| formula | symmetry | system | functional | remark | result | measured |
|---|---|---|---|---|---|---|
| cubic Li3Bi | Fm-3m, No. 225 | -1.5% uniaxial strain parallel to [111] | DFT-PBEsol | - | a-axis lattice constant 6.613 Å; theoretical density 5.280 g cm⁻³; mean nearest-neighbour distance 2.834 Å; shortest Li–neighbor distance in the first coordination shell 2.833 Å; longest Li–X distance (X = first-shell neighbor) 2.873 Å; mean transverse strain ε_trans 0.014 % | unstrained Li3Bi (cubic BiF3 type, Fm-3m): a = 6.721 Å; unstrained Li3Bi (cubic, Fm-3m): density 5.03 g/cm³ (X-ray) |
| Cu2STe | Cm, No. 8 | - | optB88-vdW | - | D(E) averaged from about 0.4 eV below to about 0.4 eV above E_F 0.789 states/eV per atom | - |
| Pt2Pd2GeSi3 | Pm | -3.6% uniaxial strain along [100] | DFT (LDA) | - | calculated E_g 0.00 eV | - |
| Fe3CoS2Se2 | Pm, No. 6 | -2% uniaxial strain parallel to [100] | DFT-PBEsol | - | a-axis lattice constant 5.016 Å; unit-cell parameter b 3.310 Å; unit cell dimension c 6.316 Å; theoretical density 7.199 g cm⁻³; mean nearest-neighbour distance 2.195 Å; shortest Co–neighbor distance in the first coordination shell 2.194 Å | - |
| Sn3SiGe4 | Cm | -1% biaxial strain in the (001) plane | DFT-PBE | - | a-axis lattice constant 15.60 Å; unit-cell parameter b 4.251 Å; unit cell dimension c 7.426 Å; theoretical density 5.096 g cm⁻³; mean nearest-neighbour distance 2.536 Å; shortest Sn–neighbor distance in the first coordination shell 2.597 Å | - |
| YGaAl2N4 | C2/m | -1% uniaxial strain along [100] | DFT-PBEsol | - | atomic volume 10.1 A^3/atom | - |
| half-Heusler ScAuSn | - | +3% uniaxial strain parallel to [001] | GW (G0W0@PBE) | doubtful: the gap is so narrow that the bands may be crossed or inverted | calculated E_g 0.03 eV | - |
| SnSi7 (tin silicide) | P-43m, No. 215 | (001)-plane biaxial strain: -0.5% | DFT-PBE | - | atomic volume 22.0 A^3/atom | - |
| Pb2Sn8Se5Te5 | Cm, No. 8 | - | DFT-r2SCAN | - | a-axis lattice constant 32.02 Å; unit-cell parameter b 4.394 Å; unit cell dimension c 8.968 Å; theoretical density 6.415 g cm⁻³; mean nearest-neighbour distance 2.932 Å; lattice angle β of the conventional cell 100.4 deg | - |
| GeSSe | P3m1 | - | PET-OMat-S+D3(BJ) (machine-learned potential) | - | frequency of the lowest Γ-point optical mode (negative values denote imaginary frequencies) 136.8 cm-1 | - |
| In2GaAlO6 (indium gallium aluminum oxide) | P-6m2, No. 187 | - | DFT-PBE | - | atomic volume 11.6 A^3/atom | - |
| Pt3Ta2Se8 | Pbam | -3% biaxial strain in the (001) plane, other dimensions held | PBE0@PBE | - | calculated minimum vertical band gap 1.828 eV | - |
| WSiC2 | P-4m2 | - | DFT-PBE | - | frequency of the lowest Γ-point optical mode (negative values denote imaginary frequencies) 191.6 cm-1 | - |
| GeSb2STe3 | - | 2D form | DFT-PBEsol | doubtful | IP 4.91 eV | - |
| Ni | - | - | DFT-PBEsol | - | D(E) averaged from about 0.2 eV below to about 0.2 eV above E_F 1.662 states/eV per atom; average v_F 2.839 10⁵ m/s; spin polarization near the Fermi level -79.29 %; G_Hill 106.5 GPa; polycrystalline Young's modulus (Hill) 276.4 GPa; second-order elastic constant C11 316.4 GPa | shear modulus 76 GPa (typical value), Young's modulus 210 GPa (approximate), C11 248.1 GPa (fcc, 298 K) |
| Sc2AlN3 (scandium aluminum nitride) | I4/mmm, No. 139 | - | DFT-PBEsol | - | G_Hill 166.3 GPa; polycrystalline Young's modulus (Hill) 397.7 GPa; second-order elastic constant C11 445.4 GPa; second-order elastic constant C12 69.43 GPa; second-order elastic constant C13 130.0 GPa; second-order elastic constant C33 408.0 GPa | - |
| orthorhombic perovskite ScAlO3 | - | (001)-plane biaxial strain: +1.2% | DFT-PBE | - | a-axis lattice constant 5.327 Å; unit-cell parameter b 7.387 Å; unit cell dimension c 4.934 Å; theoretical density 4.103 g cm⁻³; mean nearest-neighbour distance 1.946 Å; shortest Al–neighbor distance in the first coordination shell 1.899 Å | ScAlO3 (Pnma): a = 5.231, b = 7.2, c = 4.936 Å (293 K, diffraction, on the paper's own axes); unstrained ScAlO3 (perovskite, Pnma): density 4.28 g/cm³ |
| alpha-Al2O3 | - | (0001)-plane biaxial strain: -1.2% | optB88-vdW | - | m_e* 0.38 m0 | - |
| RuIrCo | P3m1 | at 3 GPa | SevenNet-0 (machine-learned potential) | - | atomic volume 13.2 A^3/atom | - |
| defect stannite ZnIn2Se4 | I-42m | - | TPSS | doubtful: it includes the strain energy of another functional's geometry | formation enthalpy -0.59 eV per atom | - |
| MoPdGe (molybdenum palladium germanide) | P4/nmm, No. 129 | - | DFT-r2SCAN | - | formation enthalpy -0.08 eV per atom | - |
| HfNbV2O8 (hafnium niobium vanadium oxide) | C2/m, No. 12 | alternating spin-up and spin-down (110) planes | DFT-PBE | - | largest atomic spin magnetic moment 1.387 μB; energy relative to the ferromagnetically initialized configuration 93.27 meV per V atom | - |
| HfGe (hafnium germanide) | Fm-3m, No. 225 | - | SevenNet-0 (machine-learned potential) | - | G_Hill 32.85 GPa; polycrystalline Young's modulus (Hill) 89.33 GPa; second-order elastic constant C11 232.2 GPa; second-order elastic constant C12 42.93 GPa; second-order elastic constant C44 13.10 GPa; polycrystalline Poisson's ratio ν (Hill average) 0.360 | - |
| rutile SnO2 | - | (110)-plane biaxial strain: +2% | HSEsol | - | calculated E_g 2.33 eV | SnO2 (P42/mnm): band gap 3.7 eV (n-type) |
| tetragonal SrHfO3 | - | - | DFT-PBEsol | - | calculated E_g 4.07 eV | SrHfO3 (cubic perovskite, Pm-3m): band gap 6.1 eV |
| TaTiC2 (tantalum titanium carbide) | R-3m, No. 166 | uniaxial strain ∥ [1-100]: +2.4%, transverse dimensions constant | DFT-PBE | - | D(E) averaged from about 0.2 eV below to about 0.2 eV above E_F 0.307 states/eV per atom; average v_F 6.448 10⁵ m/s; strain energy E_s 10.07 meV per atom; axial stress under uniaxial loading (tensile positive) 12.53 GPa | - |
| Sc5GaN6 (scandium gallium nitride) | P-6m2, No. 187 | - | PET-OMAD-S (machine-learned potential) | - | formation enthalpy -1.67 eV per atom | - |
| RuPdNi2Ge4 | Pm | +1% biaxial strain in the (001) plane | MACE-MPA-0 (machine-learned potential) | - | atomic volume 15.0 A^3/atom | - |
| ilmenite-type ZnMnO3 | - | - | PBEsol+U | - | largest atomic spin magnetic moment 2.843 μB | - |
| HoVB3C | Pbam, No. 55 | - | DFT-PBE | - | a-axis lattice constant 5.817 Å; unit-cell parameter b 11.03 Å; unit cell dimension c 3.577 Å | - |
| CoNi6Cu | P4/mmm | +0.8% uniaxial strain along [001] | EAM (force field) | - | atomic volume 11.1 A^3/atom | - |
| PtPd4RuSi3 (platinum palladium ruthenium silicide) | Pm, No. 6 | - | SevenNet-0 (machine-learned potential) | - | G_Hill 22.54 GPa; polycrystalline Young's modulus (Hill) 64.61 GPa | - |